Simulation summary

With DFT-r2SCAN, we obtain for Ba₄Zn₃Fe₂Si₃O₁₆ in P2₁ a volume of 14.8 Å3/atom.
Calculations on Li₂CoN in Immm with DFT-PBEsol yield a volume of 10.9 Å3/atom.
Calculations on VSb₃S₆ in P2₁/m with r2SCAN+rVV10 yield a volume of 23.6 Å3/atom.
Calculations on Hf₂Zr₂Mn₆InGa in P2 with DFT-r2SCAN yield a volume of 17.3 Å3/atom.
With DFT-r2SCAN, we obtain for Pd₃InSi₄ in C2/m a volume of 17.4 Å3/atom.
Calculations on Mg₃W₂H₁₈ in P3̄ with r2SCANh yield a volume of 8.1 Å3/atom.
Calculations on AgGeF3 in P3 with DFT-r2SCAN yield a volume of 14.5 Å3/atom.
Calculations on Li₂HgSnSe₄ in Pmn2₁ with r2SCAN+rVV10 yield a volume of 25.9 Å3/atom.
Calculations on Zr₂Cr₃Si₅ in Fmmm with DFT-r2SCAN yield a volume of 15.2 Å3/atom.
Calculations on SrPtS3 in Pnma with DFT-r2SCAN yield a volume of 20.7 Å3/atom.
Calculations on NiAs-type NiTe in P63/mmc with r2SCAN+rVV10 yield a volume of 18.1 Å3/atom. In experiments on it, the volume is 18.15 Å³/atom (diffraction).
Calculations on GaHf₂O₄ in Cm with DFT-r2SCAN yield a volume of 14.3 Å3/atom.
Calculations on Hf₄Ir₃Cu in Pm with DFT-r2SCAN yield a volume of 17.7 Å3/atom.
With r2SCAN+rVV10, we obtain for Mo₅P₃ in Pmmn a volume of 14.7 Å3/atom.
Calculations on Sr₂SnC₃ in Fmmm with r2SCAN+rVV10 yield a volume of 22.8 Å3/atom.
Calculations on Ba₃YN₃ in P2₁/c with r2SCAN+rVV10 yield a volume of 23.3 Å3/atom.
Calculations on W₃Co₂Al in P4/mmm with DFT-r2SCAN yield a volume of 14.0 Å3/atom.
With DFT-r2SCAN, we obtain for Li₂Hf₂RhPtAlSn in R3m a volume of 16.0 Å3/atom.
With r2SCAN+rVV10, we obtain for Mg₅Se₃S₂ in C2/m a volume of 19.2 Å3/atom.
With DFT-r2SCAN, we obtain for beta-SrBr2 in Fm-3m a volume of 33.8 Å3/atom. Experiment gives SrBr2 (P4/n) a volume of 32.22 Å³/atom (diffraction).
Calculations on MnRu₂Se₅ in Cmc2₁ with DFT-r2SCAN yield a volume of 18.2 Å3/atom.
Calculations on In₂WO₃ in P1̄ with DFT-HSE06 yield a volume of 16.3 Å3/atom.
With r2SCAN+rVV10, we obtain for NiAlAsSe in P3m1 a volume of 18.3 Å3/atom.
With r2SCAN+U, we obtain for BaYNiO₄ in P2₁2₁2₁ a volume of 13.4 Å3/atom.